Simulation summary

We ran HSE06 ΔSCF on r2SCAN+rVV10 geometries on a C atom (bonded to 2 H, C and Al; C-C 1.54 Å, C-Al 1.99 Å; one of 2 alike) of intact adsorbed AlEt3 on amorphous Al2O3 bearing 7.2 OH groups per square nanometer (adsorption density 0.90 nm⁻²) (remark: not checked against measurements; one small patch, and a learned potential made the glass; the surface is metastable, as it has a lower form) and found that its ΔBE(C 1s) vs. C bonded to 2 H, C and Al in AlEt3(g) is -1.52 eV. We ran r2SCAN on A15 OsMo3 and found that its unit-cell parameter a is 4.969 Å. In the lab, OsMo3 (Pm-3n) shows a = 4.968 Å. We ran r2SCAN-D4//ωB97X-D3(BJ) on the gas-phase dissociative ionization e⁻ + AlMe(nPr) → Al(nPr)⁺ + CH3 + 2 e⁻ (remark: not checked against measurements) and found that its thermochemical onset at 0 K is 9.14 eV. When an O atom (bonded to 3 In and 1 Zn at 1.97 to 2.22 Å) in melt-quenched amorphous InGaZnO4 (quench rate 3 K/ps) (quenched, defect-free, sample ID 7) is calculated with r2SCAN with semicore states (remark: such values missed their lab check; a learned potential made the glass), the C_Q (e²qQ/h) of ¹⁷O is 1.70 MHz. We ran transition-state theory on HSE06-D3(BJ)//r2SCAN+rVV10 with a ωB97M-V cluster correction on the etch step (*Si)2(*SiCl)Si• + CF4(g) → (*Si)2(*SiCl)SiF + CF3(g) (the dangling bond taking F from CF4) on Cl-terminated Si(100)-(2×1) (one Cl per dimer atom) (supercell cross-section 1.18 nm²) (remark: r2SCAN+rVV10 missed its lab check on barriers; semilocal DFT tends to lower or remove radicals' barriers) and found that its log10 reaction rate (s⁻¹ per free site, from gas, 1 Torr, 25 °C) is -20.5, its log10 reaction rate (s⁻¹ per free site, from gas, 1 Torr, 250 °C) is -10.1, its log10 reaction rate (s⁻¹ per free site, from gas, 1 Torr, 600 °C) is -4.4 and its log10 of the rate constant in s⁻¹ for reaction from the adsorbed state at 25 °C is -12.1. When F2 on partially silylated alpha-cristobalite SiO2(101) with 2.4 OSiMe3 and 2.4 OH per nm² (intact molecule, surface coverage 0.61 nm^-2) is calculated with r2SCAN+rVV10 (remark: one of several forms of this termination; at best metastable, as a reacted form is lower in r2SCAN+rVV10), the closest-contact distance between adsorbate F and surface H atoms not bonded to each other is 2.21 Å and the largest change in F-F bond length on adsorption is 0.034 Å. When the gas-phase dissociative electron attachment e⁻ + Si(SiMe3)F2 → Si(SiMe3)F⁻ + F is calculated with PBE0-D3(BJ)//ωB97X-D3(BJ) (remark: not checked against measurements), the thermochemical onset at 0 K is 4.38 eV. When Pb_W in tungstenite (WS2) in No. 194 is calculated with DD-RSH-CAM (remark: a lower state may be missing), the highest stable charge state is 0.00 e. We ran RPBE//rev-vdW-DF2 on cyclo[CH(Si)CHCHCHCH] adsorbed on Si-terminated NbSi2(10-12) (remark: the same calculation in rev-vdW-DF2 missed its lab check) and found that its formation energy relative to SiH4(g), CH4(g) and H2(g) is 6.28 eV. When the aqueous cleavage of the Si-N bond of Si(NH2)3-NHSi(OH)3 (a cluster model of silicon nitride) by water (helped by H3PO4) (3 further explicit waters, etchant at 1 mol/L, associative path) is calculated with LC-ωPBE-D3(BJ)/SMD//B3LYP-D4 (remark: this method missed its lab check; the change with temperature is unreliable; probably overstates the barrier, as another protonated group would leave first; another path, with a much lower barrier, may be taken instead; ωB97M-V's Si-N barriers are far below those from measured etch rates), the log10 of the per-bond transition state theory rate in s⁻¹ at 80 °C in 1 M etchant is -1.7 and the log10 of the per-bond transition state theory rate in s⁻¹ at 160 °C in 1 M etchant is 1.3. We ran r2SCAN-D4//ωB97X-D3(BJ) on the gas-phase dissociative ionization e⁻ + RhCp(NCMe) → Rh(NCMe)⁺ (rearranged) + Cp + 2 e⁻ (NCMe: acetonitrile) (remark: not checked against measurements) and found that its thermochemical onset at 0 K is 9.55 eV. We ran scalar-relativistic Hartree-Fock on the isolated neutral Be–Hg diatomic system (lowest potential curve found, separated-atom asymptote set to zero) (remark: not checked against measurements) and found that its interatomic potential energy U(r) at r = 1 Å is 48.38 eV, its interatomic potential energy U(r) at r = 1.1 Å is 32.04 eV, its interatomic potential energy U(r) at r = 1.2 Å is 21.71 eV, its interatomic potential energy U(r) at r = 1.3 Å is 14.98 eV, its interatomic potential energy U(r) at r = 1.4 Å is 10.48 eV and its interatomic potential energy U(r) at r = 1.5 Å is 7.416 eV. We ran RPBE on a single Bi adatom on Mo(110) (remark: the same calculation in r2SCAN+rVV10 missed its lab check on metal adatoms) and found that its adatom adsorption energy E_ads (gas-phase atom as zero, negative if bound) is -3.745 eV. When the ligand transfer O* + CCl4 → O-CCl3* + Cl*, which hands Cl to a top Mg atom (originally bonded to 5 O) on clean MgO(100) (1.41 nm^2 surface supercell) is calculated with r2SCAN+rVV10 (remark: not checked against measurements; the ligand ends on another atom), the reaction energy ΔEr from the isolated reactants to the product is -1.50 eV. When the bcc tungsten (110) junction containing 7 hydrogen atoms per square nanometre at the interface (bottom-to-top order, close-packed directions parallel) is calculated with PBEsol+SOC + Landauer transport (remark: the same calculation in r2SCAN missed its lab check on sharp joins of pure metals; an idealized interface), the AR is 0.550 fΩ m², the electron reflection coefficient R (mean) is 29.1 % and the ballistic Landauer conductance per unit area is 0.5292 ×10¹⁵ S/m². We ran PBEsol on the 8-formula-unit anatase TiO2 supercell with 1 Si substituted for Ti ((001) film, -2% epitaxial strain, P-42m structure) (remark: not checked against measurements) and found that its softest optical mode frequency at Γ (24 atoms per cell, LO-TO splitting not included) is 42 1/cm and its highest optical phonon frequency at q = 0 (24-atom cell, no non-analytical correction) is 861 1/cm.